First-principles data

1. monoclinic yttrium(III) selenide (Y2Se3) [C2/c]: PBEsol (remark: without LO-TO splitting) highest Γ-point phonon frequency 228 cm⁻¹
2. trigonal La3N2S [P-3m1]: HSE06 electronic density of states near the Fermi level (within about 0.2 eV) 0.194 states/eV per atom
3. (1 1 0)-oriented tetragonal La5AgZn4 surface [P4/mmm], 5.3 Å film: HSE12s (remark: doubtful: the cells may differ in a second way, such as a distortion that only some of them made, so their differences needn't come from the stated change) electronic density of states near the Fermi level (within about 0.2 eV) 1.226 states/eV per atom
4. ScAsO4 [P21/c]: HSE06 optical absorption threshold at 10 per micron 5.238 eV, reflectance at 589 nm 11.66 %, index of refraction at 589 nm 2.037, optical constant k at λ = 589 nm 0.000, index of refraction at 193 nm 2.403, optical constant k at λ = 193 nm 0.559
5. (1 0 0)-oriented monoclinic RuNi4Al5 surface [C2/m], 5.9 Å film: HISS electronic density of states near the Fermi level (within about 0.2 eV) 0.281 states/eV per atom
6. CrBr2 [P42/mnm], (001) surface, 3.7 Å film: r²SCAN+SOC surface energy per unit area 0.2 J m-2
7. (1 1 0)-oriented tetragonal Zr4AgZn surface [P4/mmm], 9.2 Å film: HISS+SOC vacuum work function 4.2 eV
8. orthorhombic HfTi5CuTe2 [Amm2]: HSE06 cell volume per atom 18 Å3/atom
9. (0 0 1)-oriented monoclinic SrGeSe3 surface [C2/m], 14.1 Å film: LDA (remark: doubtful: it includes the strain energy of another functional's geometry) surface energy per unit area 0.3 J m-2
10. monoclinic Rb2MgIBr3 [C2/m]: LC-ωPBE calculated band gap 9.5 eV
11. MnTeMoO6, Cl(O) defect (3-fold site) in a sheet, 1 in 24: PBEsol (remark: not the ground state) lattice parameter along the a axis 5.113 Å, unit cell dimension b 5.360 Å, out-of-plane distance between the outermost atoms 7.899 Å, per-atom area change ΔA/A_0 2.599 %
12. trigonal NbTi2Si2C5 [P3m1]: r²SCAN lattice parameter along the a axis 3.239 Å, lattice parameter c 13.47 Å
13. monoclinic InAl3Ga2Se5S [Cm]: LDA (remark: doubtful: it includes the strain energy of another functional's geometry) E_form -0.6 eV per atom
14. NiAu2 [C2/m], (001) surface, 13.4 Å film: r²SCAN (remark: doubtful: it includes the strain energy of another functional's geometry) surface energy per unit area 1.0 J m-2
15. HfPd9Zn2 [P4/mmm], In substituting for Zn, 1 in 4: r²SCAN+rVV10 electronic density of states near the Fermi level (within about 0.4 eV) 0.702 states/eV per atom
16. trigonal MgCd5S5Se [P3m1], I(Se) defect, 1 in 4: HSE06 calculated max. energy gap near E_F 2.076 eV, calculated highest occupied to lowest unoccupied eigenvalue gap 0.000 eV
17. Fe7Al [I4/mmm], Zn substituting for Al, 1 in 4: N12 electronic density of states near the Fermi level (within about 0.4 eV) 1.031 states/eV per atom, spin polarization P close to the Fermi level 6.78 %, net spin magnetic moment per cell 57.43 μB, highest spin moment of any atom 2.216 μB
18. rhombohedral Bi2AsS [R-3m]: LDA (remark: without LO-TO splitting) highest Γ-point phonon frequency 177 cm⁻¹
19. tetragonal dicobalt boride (Co2B) [I4/mmm]: r²SCAN cell volume per atom 9 Å3/atom; vs experimental value: Co2B (I4/mcm): volume 8.85 Å³/atom (diffraction)
20. monoclinic Ba2VS4 [P2_1/m], v(S)^{0} defect (site 2 of 3), 28-atom cell: r²SCAN+D3(BJ)-ATM electronic density of states near the Fermi level (within about 0.4 eV) 0.290 states/eV per atom, spin polarization P close to the Fermi level 99.59 %, net spin magnetic moment per cell 6 μB, highest spin moment of any atom 1.583 μB
21. (1 0 0)-oriented tetragonal Ti2Pt2In surface [P4/mbm], 7.4 Å film: HSE06 electronic density of states near the Fermi level (within about 0.2 eV) 0.505 states/eV per atom
22. monoclinic RuOsPO5 [C2/c]: r²SCAN density 7.208 g/cc, average nearest-neighbour interatomic distance 1.736 Å, lattice parameter along the a axis 7.646 Å, unit cell dimension b 7.646 Å, lattice parameter c 7.390 Å, β angle of the conventional unit cell 120.9 °
23. (1 1 0)-oriented cubic MgYPdAu surface [F-43m], 7.2 Å film: r²SCAN+SOC vacuum work function 3.5 eV
24. (0 1 0)-oriented monoclinic Na2TlAs surface [P2_1/m], 9.1 Å film: HSE06 CBM depth below vacuum 2.8 eV
25. HfNbInC [P-3m1]: PBEsol electronic density of states near the Fermi level (within about 0.4 eV) 0.338 states/eV per atom
26. cubic TiNbZn4 [F-43m], V(Nb)^{0} defect, 24-atom cell, from the pure elements: r²SCAN formation enthalpy 1.7 eV
27. Sn3Se2S4 [P-1], sheet, 2 layers: r²SCAN+D3(BJ) ionization potential 6.7 eV
28. GdRu2B2 [Fddd], (010) surface, 6.7 Å film: PBEsol+SOC vacuum work function 4.3 eV
29. (1 0 0)-oriented marcasite iron disulfide surface, 4.4 Å film: rSCAN (remark: doubtful: it includes the strain energy of another functional's geometry) surface energy per unit area 2.1 J m-2
30. (0001)-oriented trigonal Pt8Ag surface [P-31m], 13.6 Å film: PBEsol (remark: doubtful) electronic density of states near the Fermi level (within about 0.2 eV) 1.599 states/eV per atom
31. orthorhombic B3N2P [C222], V(N)^{0} defect (site 3 of 3), 24-atom cell, from the pure elements: PBEsol formation enthalpy 4.3 eV
32. La4As2TeS [Imma], (110) surface, 15.3 Å film: r²SCAN surface energy per unit area 0.6 J m-2